| Formula | Space group | Case | Functional | Calculated smallest direct gap [eV] | expt. |
|---|---|---|---|---|---|
| HfSiO4 | F-43m | on the lattice of GeSiO4 | PBE+rVV10L | 4.778 | - |
| Bi2PbHfO6 | R-3 | under an applied pressure of 3 GPa | GGA-PBEsol | 1.280 | - |
| CSi13 | R3 | - | SCAN | 1.589 | - |
| strontium aluminum tantalate | C2/m | uniaxial [010] strain of +3%, laterally clamped | HSEsol | 4.961 | - |
| RbAlSiO4 | P63 | - | r²SCAN | 5.324 | - |
| InSbSeTe2 | - | ultrathin sheet, biaxially strained in plane by +6% | PW91 | 0.928 | - |
| hexagonal YAlO3 | P63/mmc | - | GGA-PBE | 3.890 | - |
| ZnCdSe2 | P3m1 | +3.6% biaxial strain parallel to (0001) | GGA-PBE | 0.652 | unstrained ZnCdSe2 (alloy, F-43m): band gap = 2.1 eV (experimental value quoted from Adachi's 2009 compilation) |
| CaAl2HfO6 | R32 | at 10 GPa | HSE06@PBE | 5.995 | - |
| GeSiO4 | Cmmm | - | PW91 | 2.641 | - |
| Ti2N2O | Cmc2_1 | -3% biaxial strain parallel to (100), zero out-of-plane strain | WC | 2.281 | - |
| BiGaO3 | C2/m | - | GGA-PBE | 1.807 | - |
| CdMg3S4 | P3m1 | - | HSE06@PBE | 3.160 | - |
| K5AgS3 | P-62m | -1.5% biaxial strain parallel to (0001) | HSE06@PBE | 2.247 | - |
| Li2FeO3 | Cmc2_1 | +2% biaxial strain parallel to (100), zero out-of-plane strain | GGA-PBEsol | 0.360 | - |
| thortveitite-type scandium pyrosilicate | - | - | PBEsol0 | 7.233 | - |
| WMoSe2Te2 | P3m1 | +1.5% biaxial strain parallel to (0001) | HSE | 1.448 | - |
| Ga2AlN3 | I-4m2 | - | HSE06@PBE | 3.774 | Ga2AlN3 (alloy, P63mc): band gap = 4.09 eV (film, photoluminescence peak) |
| Sr2TiSnO6 | I4/m | +1% biaxial strain in the (001) plane | GGA-PBE | 3.035 | - |
| Na2GaAlO4 | P-3m1 | fixed Cu2GaAlO4 cell | r²SCAN | 2.976 | - |
| double perovskite barium yttrium niobate | - | fixed Ba2ScNbO6 cell | r2SCAN0 | 5.706 | unstrained Ba2YNbO6 (Fm-3m): band gap = 3.8 eV (powder, diffuse reflectance) |
| cubic BaTiO3 | Pm-3m | +1% uniaxial strain along [111] | GW (G₀W₀@PBE) | 3.026 | unstrained BaTiO3 (Pm-3m): band gap = 3.41 eV (thermal gap from high-temperature equilibrium conductivity (above 600 C), conductivity minimum vs PO2) |
| B7P3Sb4 | R3m | - | PW91 | 0.752 | - |
| antifluorite dipotassium telluride | - | - | B3PW91 | 3.703 | - |